[SevenNet-l3i5 (machine-learned potential)] rhombohedral ordered In₀.₇₅Al₀.₂₅As [#166], Pb_In (site 2 of 2), on 1 of 12 sublattice sites: substitution energy = 0.05 eV
[vdW-DF-cx] rhombohedral SrIr₂CuGa₄ [#166], (112̄0)-oriented surface, 10.6 Å thick: electronic DOS in a window of about ±0.2 eV centered on the Fermi energy = 0.466 states/eV per atom
[WC] cubic perovskite SrFeO₃: electronic DOS in a window of about ±0.4 eV centered on the Fermi energy = 0.239 states/eV per atom, spin polarisation of the electronic states near the Fermi level = -29.39 %, maximum local spin moment = 2.903 Bohr magnetons [observed: ordered moment = 2.7 μB (cubic perovskite, for Fe, 77 K, stoichiometric, helical order)]
[hybrid DFT (HSE06)] CaIrO3-type MgGeO₃, Mn_Ge, on 1 of 6 sublattice sites: calculated largest eigenvalue gap in the neighborhood of the Fermi level = 3.795 eV, calculated energy gap between occupied and unoccupied states = 3.795 eV, total spin magnetic moment of the cell = 3 Bohr magnetons, maximum local spin moment = 2.774 Bohr magnetons [observed: undoped MgGeO3 (Pbca): optical gap = 5.68 eV (polycrystal, 295 K, diffuse reflectance)]
[DFT-PBEsol] cubic Li₄V₄Os₄Sn₃Pb [#215]: average volume per atom = 14.7 Å3/atom
[DFT (LDA)] pyrite IrO₂, Br_O, on 1 of 16 sublattice sites (remark: doubtful: it includes the strain energy of another functional's geometry): substitution energy = 5.47 eV
[hybrid DFT (HSE06)] tetragonal ordered Fe₂Ga₀.₅Al₂.₅ [#123], (110)-oriented surface, 8.2 Å thick: electronic DOS in a window of about ±0.2 eV centered on the Fermi energy = 0.197 states/eV per atom, spin polarisation of the electronic states near the Fermi level = 8.84 %, maximum local spin moment = 2.908 Bohr magnetons
[hybrid DFT (HSE06)] SrMg2F6 [P-31m]: calculated largest eigenvalue gap in the neighborhood of the Fermi level = 9.300 eV, calculated energy gap between occupied and unoccupied states = 9.300 eV
[AM05] tetragonal Ta₅VSn₂ [#115]: electronic DOS in a window of about ±0.4 eV centered on the Fermi energy = 1.090 states/eV per atom
[DFT (r2SCAN)] Lu4SnGeTe2 [I-4] (remark: doubtful: the cell and its end members may not have kept one structure): Lu₂GeTe–Lu₂SnTe mixing energy (I4̄2d endmembers as reference) = 0.262 meV/atom
[DFT (r2SCAN)] Sc2HfPd3Ge3 [Amm2], (110) surface, 3.7 Å film: vacuum work function = 3.90 eV
[hybrid DFT (HSE06)] tetragonal V₈Zn [#139], neutral Vac_V (next to 12 V and 2 Zn), 27 atoms per supercell: electronic DOS in a window of about ±0.4 eV centered on the Fermi energy = 0.900 states/eV per atom
[DFT-PBEsol] UOs3B2 [P6/mmm], neutral Os vacancy, 36-atom cell: spin polarisation of the electronic states near the Fermi level = 22.12 %
[DFT-PBEsol] monoclinic FeF₂ [#12], (110)-oriented surface, 3.7 Å thick (remark: not the ground state): conduction band minimum below the vacuum level = 4.92 eV
[DFT-PBEsol] triclinic Ti₂Nb₄CN₅ [#1], neutral V_Ti (next to 6 N), 36 atoms per supercell: electronic DOS in a window of about ±0.4 eV centered on the Fermi energy = 0.400 states/eV per atom
[DFT (r2SCAN)] AgAlO2 [Pna21], Nb substituting for Al, 1 in 8: cell length a = 5.404 Å, length of lattice vector b = 6.853 Å, unit-cell edge length c = 5.713 Å, ⟨d_NN⟩ (dopant site, 4-fold coordination) = 1.895 Å, atomic volume change ΔΩ/Ω_0 = 3.863 %